Task: estimate the DFT (PBEsol) result for rock-salt yttrium antimonide (remark: without dispersion, so weakly bound layers or chains may lie too far apart).
Answer: a-axis lattice constant 6.117 Å
In the lab, it shows a = 6.163 Å (rock salt, powder XRD refinement).

Q: What does rev-vdW-DF2 give for a 3-atom Ir cluster on bare wurtzite ZnO(10-10) (lowest form found, unreacted with the surface) (remark: the same calculation in r2SCAN+rVV10 missed its lab check; a much lower form may have been missed; rests on an intact structure that is metastable against reacting with the surface; the flat form isn't level)?
A: The average adatom–adatom binding energy per atom of the cluster, isolated-adatom reference (positive = attractive) is 1.87 eV, the energy to remove one atom from the cluster as an isolated adatom is 3.00 eV, the formation energy per atom with respect to bulk metal is 2.98 eV and the E$_{bind}$ per atom, free-atom reference (positive = stable) is 4.73 eV.

Task: estimate the PBEsol + transition-state theory with r²SCAN vibrations result for the Si vacancy in the terminating Si layer of C54-structured TiSi$_2$(111) (top atoms shifted to the lowest form found in the cut's own cell, with a the shortest axis and c the longest) (remark: the same calculation in r2SCAN missed its lab check on pure metals' adatoms; its lowest form is 2 × Si vacancy plus Si adatom; a lower path may exist; a lower form of the defect may exist; the path runs obliquely to this direction).
Answer: log10 of the defect diffusivity along [$\bar{1}$10] in cm²/s at 300 °C -9.7, log₁₀ δD (surface mass transport, cm³/s, 100 °C, along [$\bar{1}$10], stoichiometric) -29.1, log₁₀ δD (surface mass transport, cm³/s, 300 °C, along [$\bar{1}$10], stoichiometric) -22.6 and log₁₀ δD (surface mass transport, cm³/s, 400 °C, along [$\bar{1}$10], stoichiometric) -20.8

Task: estimate the ωB97M-V//ωB97X-D3(BJ) result for the gas-phase dissociative ionization e⁻ + AlEt2 → AlEt + C2H5⁺ + 2 e⁻ (remark: not checked against measurements).
Answer: thermochemical threshold at 0 K 9.54 eV

Q: What does B3LYP-D4/C-PCM with 12 explicit outer waters give for aqueous C2H4O3 (singlet, protonated at alcohol O and carboxyl O; ligand, in any protonation state: glycolate)?
A: The average number of hydrogen bonds donated to outer-sphere water molecules is 2 and the mean H-bond count with outer waters (solute as acceptor) is 3.3.

Q: What does LAK give for rubidium-intercalated graphite (RbC$_8$) (r²SCAN geometry, a < b < c setting)?
A: The G/A (ballistic) across (001) is 0.0811 ×10¹⁵ S/m², the G/A (ballistic) across (100) is 0.415 ×10¹⁵ S/m², the G/A (ballistic) across (010) is 0.395 ×10¹⁵ S/m², the G/A (ballistic) across (110) is 0.396 ×10¹⁵ S/m², the G/A (ballistic) across (101) is 0.406 ×10¹⁵ S/m² and the G/A (ballistic) across (011) is 0.372 ×10¹⁵ S/m².

Q: What does DD-RSH-CAM give for a substitutional gallium impurity in silicon (remark: may be too deep; this method missed its lab check)?
A: The (0/1−) level relative to the valence band maximum is 0.26 eV and the (0/1−) level's depth below the conduction band minimum is 0.83 eV.
Experiment gives Si (Fd-3m) a defect level above the valence band of 0.073 eV (for Ga, acceptor, ionization energy) and a defect level above the valence band of 0.0723 eV (for Ga, acceptor).

Q: What does ωB97M-V//ωB97X-D3(BJ) give for the gas-phase dissociation AlCl(NMe3) → Al(NMe3) + Cl (remark: not checked against measurements)?
A: The BDE at 0 K is 5.33 eV.

Task: estimate the DFT (r2SCAN) result for an interstitial molybdenum atom in c-boron nitride (remark: the spin is unsure; a lower state may be missing).
Answer: Mo local moment for q = +1 (PAW sphere) 0.57 Bohr magnetons

Q: What does scalar-relativistic r²SCAN give for a neutral Sr atom interacting with a neutral Cd atom in vacuum (lowest-energy electronic state found)?
A: The energy spacing of the two most stable electronic configurations identified at an interatomic distance of 3.25 Å is 0.63 eV and the energy spacing of the two most stable electronic configurations identified at an interatomic distance of 3.5 Å is 0.84 eV.

Task: estimate the ωB97M(2)//PBE0-D3(BJ) result for the gas-phase reaction GaMe2(NHMe) → GaMe2 + NHMe (remark: not checked against measurements).
Answer: bond dissociation enthalpy (BDE) at 298 K 367.9 kJ/mol

Task: estimate the r²SCAN on r²SCAN+rVV10 geometries result for a Si atom (in Cl2HSi; bonded to H and 2 Cl, and to Si of the surface) of reacted SiHCl3 (split into Cl2HSi (on Ni and Si) and Cl (on Si)) on bare Pnma-NiSi(010) (shortest cell edge along b) (at a coverage of 0.89/nm²) (remark: the thin slab distorts; the surface is metastable, as it has a lower form; other products may be lower).
Answer: net Bader charge of the silicon atom in the ground state 1.71 e, final-state partial charge on Si from Bader analysis, including the charge of the core hole 1.06 e and change in adsorbate Bader electron population from the ground state to the core-hole state (overestimates electron transfer) 0.82

Task: estimate the DFT (r2SCAN) result for an O atom (bonded to 4 Zn; 3.98 Å from the defect) at an O vacancy holding two H (charge +2; as one H on metal and a hydroxyl; the missing O was bonded to 3 In; nearest metals In at 2.1 Å, In at 2.2 Å, In at 2.9 Å, Zn at 3.5 Å and In at 3.6 Å) in amorphous In-Zn oxide (In:Zn = 1:5) (remark: such values missed their lab check; a learned potential made the glass).
Answer: C_Q(¹⁷O) -1.94 MHz and quadrupole asymmetry parameter η 0.65

Q: What does harmonic transition-state theory on r²SCAN+rVV10//rev-vdW-DF2 give for CH$_2$* + O* → CH* + OH* on Ru(10$\bar{1}$5) (remark: the same calculation in rev-vdW-DF2 missed its lab check on barriers)?
A: The log10 of the forward rate constant in s⁻¹ at 200 °C, per site at unit coverages is -1.7, the log10 of the forward rate constant in s⁻¹ at 300 °C, per site at unit coverages is 0.9, the log10 of the forward rate constant in s⁻¹ at 400 °C, per site at unit coverages is 2.8 and the log10 k$_b$ (s⁻¹ per site, unit coverages) at 300 °C is -1.0.

Q: What does ωB97M-V/SMD//B3LYP-D4 with no outer waters give for the aqueous [Zr(C$_2$H$_4$NO$_2$)$_2$(OH)$_2$(H$_2$O)] complex (capped octahedral, singlet, ligand bound by 2 amine N and 2 carboxyl O; ligand, in any protonation state: glycinate)?
A: The zirconium–water Wiberg bond order (WBO) is 0.29.

Q: What does r²SCAN+rVV10 give for SF6 adsorbed on bare Rh(111) (coverage 1.01 per nm², intact) (remark: at best metastable, as a reacted form is lower in r2SCAN+rVV10)?
A: The sum of the net atomic Bader charges over the adsorbate is -0.06 e and the adsorption-induced work function change is -0.20 eV.

Task: estimate the DFT (PBEsol) result for Gd,Sc-codoped m-ZrO$_2$ (P21/c), 6.25% Gd and 6.25% Sc per cation site, compensating V_O on 3.12% of O sites (0 GPa, Zr$_{28}$Gd$_2$Sc$_2$O$_{62}$ quasirandom supercell, single configuration) (remark: not checked against measurements).
Answer: shortest cell edge in the pseudocubic setting 5.168 Å, intermediate pseudocubic lattice constant 5.203 Å and length of the longest pseudocubic cell edge 5.312 Å

Task: estimate the DFT (r2SCAN) result for interstitial Cu in α-quartz GeO2 in P3121.
Answer: r$_{min}$(Cu–O), charge state q = +2 1.90 Å

Q: What does hybrid DFT (HSE06) give for N on O's site in amorphous InGaZnO4 (at an O site originally bonded to Zn at 1.97 Å, In at 2.06 Å, In at 2.20 Å, In at 2.21 Å) (remark: a learned potential made the glass; not checked against measurements, and a related check on crystals missed; the RPA puts such levels lower in energy; one site in one model)?
A: The (1+/1−) level's depth below the conduction band minimum is 1.42 eV.

Task: estimate the PBEsol + Boltzmann transport with a constant mean free path result for Cu$_3$AsS$_4$ in P$\bar{4}$3m (geometry optimized at the r²SCAN level) (remark: the same calculation in r2SCAN missed its lab check; the mean Hall coefficient's sign depends on the scattering that is assumed).
Answer: initial slope dρ_H/dB of the ordinary Hall resistivity at 295 K (negative if electron-like) 7.60 ×10⁻¹⁰ m³/C

Task: estimate the detailed balance with unit sticking on rev-vdW-DF2 result for BH$_2$N(C(CH$_3$)(NCH$_3$))(CH$_3$) adsorbed at the (111) facet of Ir (remark: this method missed its lab check on binding energies; a bond is so stretched that an adsorbate may be little more than its pieces; some starts fell apart, so it may be short-lived).
Answer: log₁₀ of the desorption rate coefficient in s⁻¹ at 200 °C -10.0, log₁₀ of the desorption rate coefficient in s⁻¹ at 300 °C -4.6 and log₁₀ of the desorption rate coefficient in s⁻¹ at 400 °C -0.9

Q: What does r²SCAN+rVV10 give for the antipolar Pbca phase of HfO$_2$ with Yb substituted on 12.5% of the cation sites and 3.12% of the O sites vacant for charge compensation (0 GPa, Hf$_{28}$Yb$_4$O$_{62}$ quasirandom supercell, single configuration)?
A: The mean Yb charge state from Bader partitioning, positive for electron loss is 2.22 e, the mean Hf charge state from Bader partitioning, positive for electron loss is 2.72 e and the mean O charge state from Bader partitioning, positive for electron loss is -1.37 e.

Task: estimate the LAK on r²SCAN geometries result for a Zn atom (bonded to 4 O; 2.76 Å from the defect) at an O vacancy (charge 0; the missing O was bonded to 1 In, 1 Ga and 2 Zn; nearest metals Ga at 1.5 Å, In at 2.0 Å, Zn at 2.1 Å, Zn at 2.8 Å and Zn at 2.9 Å) in amorphous In-Ga-Zn-O (In:Ga:Zn = 5:1:6) (remark: such values missed their lab check; a learned potential made the glass; the sign means little, as η is near 1).
Answer: ⁶⁷Zn quadrupole coupling C_Q (eQV_zz/h) 23.4 MHz

Q: What does ωB97M-V//r²SCAN+rVV10 give for the TiCl$_4$ + bare diamond(100)-(2×1) symmetric-dimer system (coverage 0.99 × 10¹⁴ cm⁻², molecular state) (remark: the same calculation in r2SCAN+rVV10 missed its lab check; partly dissociated, with a bond stretched by over 18%)?
A: The E$_{ad}$ (negative values indicate attraction to the surface) is -2.16 eV.